We ran r2SCAN on PdNiSn2 (P-3m1) and found that its volume is 18.5 Å³ per atom. Experimentally, RbCl (Fm-3m) has a volume of 35.60 Å³/atom (diffraction). We ran PBE+D3(BJ) on rocksalt rubidium chloride and found that its volume is 36.4 Å³ per atom.